h-TiAl2, (001) in-plane biaxial strain of +0.75% / EAM (force field) / volume 17 Å³/atom; vs experimental value: unstrained TiAl2 (Cmmm): volume 16.09 Å³/atom (diffraction)
monoclinic NiPS3 (C2/m, no. 12) / r2SCAN0 / calculated minimum direct energy gap 4.247 eV / maximum local spin moment 1.639 μ_B; vs experimental value: band gap 1.8 eV (monoclinic layered, single crystal, spectroscopic ellipsometry), ordered moment 1.05 μB (monoclinic layered honeycomb, for Ni, quoted from earlier experiment)
PbHfMoO6 (F-43m), on the lattice of BaHfMoO6 / PBE (remark: without LO-TO splitting) / maximum zone-center phonon frequency (no LO-TO splitting) 853 cm^-1
trigonal Ga5AlAs5P (P3m1, no. 156) / PBEsol (remark: without LO-TO splitting) / maximum zone-center phonon frequency (no LO-TO splitting) 374 cm^-1
rhombohedral GaAlP2 (R3m, no. 160), under biaxial strain of -2.25% in the (11-20) plane, other dimensions fixed / PET-MAD-S 1.6 (machine-learned potential) / E_strained − E_unstrained 12.92 meV per atom / average in-plane normal stress (+ tensile, − compressive) -4.804 GPa
TiNbO4 (P-4m2) / WC / average DOS within approximately ±0.2 eV of the Fermi level 0.670 states/eV per atom / spin polarization P close to the Fermi level 85.76 % / maximum local spin moment 0.364 μ_B
tetragonal InGa2N3 (I-4m2, no. 119), uniaxially strained by +2% along [001] / PBE+D3(BJ) / volume 13 Å³/atom
HgZn3S3Te (Cm), +1.5% uniaxial strain along [001] / HSE06+D3(BJ)-ATM / calculated energy gap 0.8 eV
monoclinic CdMnPI (Cm, no. 8), (001) in-plane biaxial strain of +1% / PBEsol / magnetization M 0.0 Bohr magnetons per atom
Li3CuCr2F12 (P-3) / PBE+U / volume 11 Å³/atom
monoclinic SrC2N2Se2 (C2/c, no. 15) / optB88-vdW (remark: doubtful: it includes the strain energy of another functional's geometry) / formation energy from the elements -0.4 eV/atom
Ca2Br3Cl (Pm) / r2SCAN / unit-cell parameter a 6.512 Å / b-axis lattice constant 4.297 Å / c-axis length 6.826 Å / crystal density 3.091 g cm⁻³ / nearest-neighbor distance averaged over all atoms 2.829 Å / lattice angle β of the conventional cell 92.03 °
trigonal HfZr2S5Se (P3m1, no. 156), [1-100], [11-20] shear strain component = +6.75% / PBE+D3(BJ) / nearest-neighbor distance averaged over all atoms 2.539 Å / smallest first-neighbour distance of hafnium 2.517 Å / d_max from Hf to its first coordination shell 2.577 Å
tetragonal Sr2NbTiO6 (P4/mmm, no. 123) / MACE-MPA-0 (machine-learned potential) / c44 76.36 GPa
Nb2MoRu3Si3 (Amm2) / BLYP / calculated energy gap 0.0 eV
hexagonal Li3Bi (P63/mmc, no. 194), +2.4% uniaxial deformation along [11-20], cell otherwise fixed / vdW-DF-C09 / min. optical phonon freq. at Γ (imag. as negative) 35.59 cm^-1
monoclinic TaNbO5 (P21/m, no. 11) / PBEsol / crystal density 6.071 g cm⁻³ / nearest-neighbor distance averaged over all atoms 1.880 Å / unit-cell parameter a 3.909 Å / b-axis lattice constant 3.829 Å / c-axis length 12.93 Å / lattice angle β of the conventional cell 90.52 °
tetragonal Al5GaN6 (P4/mmm, no. 123) / PBEsol / volume 8 Å³/atom
tetragonal Mg3ZnO4 (P4/mmm, no. 123), uniaxially strained by -1.5% along [001] / PBEsol / E_strained − E_unstrained 1.692 meV per atom / uniaxial stress (+ tensile, − compressive) -3.768 GPa
triclinic HFeO2 (P-1, no. 2) / rSCAN / magnetization M 0.0 Bohr magnetons per atom
BSb, 2D form, isotropic in-plane strain of +1% / LDA / CBM depth below vacuum 4.4 eV
monoclinic W3Zr4MoSi8 (Pm, no. 6) / r2SCAN / average DOS within approximately ±0.4 eV of the Fermi level 0.493 states/eV per atom
monoclinic AgAl3 (C2/m, no. 12), under biaxial strain of +1.6% in the (001) plane, other dimensions fixed / PBEsol (remark: doubtful: the k-mesh, or the interpolation on it, may be too coarse) / average DOS within approximately ±0.2 eV of the Fermi level 0.324 states/eV per atom
monoclinic InGa2Al3N6 (Cm, no. 8) / HSE06@PBE / calculated energy gap 3.2 eV